{"compound": "ReMoSSe3", "space_group": "P3m1, no. 156", "method": "r2SCAN+rVV10", "density of electronic states g(E) within roughly 0.2 eV on either side of the Fermi level [states/eV per atom]": 0.449}
{"compound": "moissanite-6H (SiC)", "system": "+1.2% biaxial strain in the (11-20) plane", "observed": "unstrained SiC (6-layer polytype, P63mc): volume = 10.36 Å³/atom (diffraction)", "method": "PET-OMat-S (machine-learned potential)", "V/N [Å3/atom]": 10.7}
{"compound": "SnGeO2", "space_group": "P4/nmm, no. 129", "system": "+1.5% biaxial strain in the (001) plane", "method": "rev-vdW-DF2", "out-of-plane strain ε⊥ for the (001) orientation [%]": -0.869}
{"compound": "KMgLuN2", "space_group": "P-4m2", "system": "at 3 GPa", "method": "WC", "electron effective mass [m_e]": 0.34}
{"compound": "CsKGe2Br6", "space_group": "Pm", "system": "-1% uniaxial strain along [100]", "method": "HSE06@PBE", "computed minimum direct energy gap [eV]": 4.019}
{"compound": "KBiHf2O6", "space_group": "P4/mmm", "method": "PBEsol", "electron effective mass [m_e]": 0.44}
{"compound": "SrZn2Ge2", "space_group": "I4/mmm, no. 139", "system": "+1% biaxial strain in the (001) plane", "method": "SevenNet-0 (machine-learned potential)", "V/N [Å3/atom]": 21.2}
{"compound": "PtAgCu4", "space_group": "Pm", "method": "PBE", "density of electronic states g(E) within roughly 0.2 eV on either side of the Fermi level [states/eV per atom]": 0.295}
{"compound": "wurtzite InSb", "space_group": "P63mc", "system": "+2.25% shear strain between [0001] and [11-20]", "method": "r2SCAN", "strain energy per atom [meV/atom]": 0.928, "σ_shear [GPa]": 0.384}
{"compound": "IrCu5", "space_group": "C2/m, no. 12", "method": "r2SCAN", "remark": "doubtful: it includes the strain energy of another functional's geometry", "formation energy from the elements [eV/atom]": 0.05}
{"compound": "IrCoGeSi", "space_group": "P21", "system": "+2% uniaxial strain along [001], other dimensions held", "method": "PBEsol", "remark": "doubtful: the average over energy may be far from the value at the Fermi level itself, and can even change the other way", "density of electronic states g(E) within roughly 0.2 eV on either side of the Fermi level [states/eV per atom]": 0.341}
{"compound": "In3NP2", "space_group": "Pm", "system": "-2.4% biaxial strain in the (001) plane", "method": "r2SCAN", "length of lattice vector a [Å]": 6.694, "b-axis lattice constant [Å]": 3.863, "lattice parameter c [Å]": 9.817, "volumetric mass density [g/cm³]": 5.500, "mean nearest-neighbour distance [Å]": 2.308, "minimum first-shell coordination distance d_min of In [Å]": 2.178}
{"compound": "Pd", "space_group": "Fm-3m", "observed": "volume = 14.71 Å³/atom (diffraction)", "method": "PW91", "V/N [Å3/atom]": 15.3}
{"compound": "Ta2VN3", "space_group": "R32, no. 155", "method": "rev-vdW-DF2", "remark": "doubtful", "density of electronic states g(E) within roughly 0.2 eV on either side of the Fermi level [states/eV per atom]": 0.056}
{"compound": "AgBiTeCl2", "space_group": "Cmcm, no. 63", "method": "rev-vdW-DF2", "formation energy from the elements [eV/atom]": -0.59}
{"compound": "Cd3BiAs", "space_group": "Cmme", "method": "PET-MAD-S 1.6 (machine-learned potential)", "remark": "doubtful: it relaxed to a cell whose proportions differ from the given one's by over 8%", "bulk modulus B0 [GPa]": 38}
{"compound": "WMoO6", "space_group": "P4mm, no. 99", "system": "at 3 GPa", "method": "PBE0@PBE", "computed electronic band gap [eV]": 2.42}
{"compound": "Fe3AlH", "space_group": "Pm-3m, no. 221", "method": "PBEsol", "density of electronic states g(E) within roughly 0.2 eV on either side of the Fermi level [states/eV per atom]": 0.738, "spin polarization near the Fermi level [%]": -80.61, "highest spin magnetic moment among all atomic sites [Bohr magnetons]": 2.062}
{"compound": "MnZrO3", "space_group": "R3c", "method": "SevenNet-0 (machine-learned potential)", "lowest optical phonon frequency at Γ (imaginary shown as negative) [1/cm]": 116.0}
{"compound": "HfZrSe4", "space_group": "R-3m, no. 166", "system": "+1% biaxial strain in the (0001) plane, other dimensions held", "method": "PBEsol", "density of states at the Fermi level [states/eV per atom]": 0.304, "strain energy per atom [meV/atom]": 3.334, "mean in-plane normal stress in the tension-positive convention [GPa]": 2.516}
{"compound": "Ba2Y2Mn4O11", "space_group": "Cmmm, no. 65", "method": "PBE+U", "formation energy from the elements [eV/atom]": -2.77}
{"compound": "Li2TaNbO6", "space_group": "R-3, no. 148", "system": "-3% uniaxial strain along [11-20]", "method": "PBEsol", "strain energy per atom [meV/atom]": 6.986, "uniaxial stress (+ tensile, − compressive) [GPa]": -6.662}
{"compound": "TaNbP2", "space_group": "P3m1, no. 156", "method": "r2SCAN", "remark": "doubtful", "density of electronic states g(E) within roughly 0.2 eV on either side of the Fermi level [states/eV per atom]": 0.423}
{"compound": "FeCoSi", "space_group": "P-3m1, no. 164", "system": "+2.4% biaxial strain in the (0001) plane, other dimensions held", "method": "PBE", "remark": "doubtful", "density of electronic states g(E) within roughly 0.2 eV on either side of the Fermi level [states/eV per atom]": 0.434, "spin polarization near the Fermi level [%]": 20.43, "strain energy per atom [meV/atom]": 18.72}
{"compound": "AuCuSn2", "space_group": "P-3m1", "system": "+3% uniaxial strain along [0001], other dimensions held", "method": "LDA", "density of electronic states g(E) within roughly 0.2 eV on either side of the Fermi level [states/eV per atom]": 0.327, "mean magnitude of the group velocity on the Fermi surface [10⁵ m/s]": 11.21, "uniaxial stress (+ tensile, − compressive) [GPa]": 4.907}
{"compound": "WReSSe3", "space_group": "P3m1, no. 156", "method": "PBE", "density of electronic states g(E) within roughly 0.2 eV on either side of the Fermi level [states/eV per atom]": 0.542, "spin polarization near the Fermi level [%]": 20.45, "highest spin magnetic moment among all atomic sites [Bohr magnetons]": 0.405}
{"compound": "Al2PSb", "space_group": "R3m, no. 160", "method": "AM05", "lowest optical phonon frequency at Γ (imaginary shown as negative) [1/cm]": 71.84}
{"compound": "Bi2CTe", "space_group": "Cm, no. 8", "method": "AM05", "density of electronic states g(E) within roughly 0.2 eV on either side of the Fermi level [states/eV per atom]": 0.164, "mean magnitude of the group velocity on the Fermi surface [10⁵ m/s]": 4.438}
{"compound": "GeSi5N8", "space_group": "Pm, no. 6", "system": "-1.5% uniaxial strain along [001]", "method": "PBE", "strain energy per atom [meV/atom]": 2.396, "uniaxial stress (+ tensile, − compressive) [GPa]": -4.394}
{"compound": "InAl2P3", "space_group": "Pmm2, no. 25", "method": "PBE", "total (electronic + ionic) dielectric constant": 11.6}
{"compound": "Hf3VO8", "space_group": "C2/m", "method": "WC", "remark": "doubtful", "density of electronic states g(E) within roughly 0.4 eV on either side of the Fermi level [states/eV per atom]": 0.266, "spin polarization near the Fermi level [%]": 99.51}
{"compound": "cuprite (Cu2O)", "system": "+4.5% biaxial strain in the (001) plane", "observed": "unstrained Cu2O (cuprite, Pn-3m): band gap = 2.06 eV", "method": "GW (G₀W₀@LDA)", "computed minimum direct energy gap [eV]": 1.098}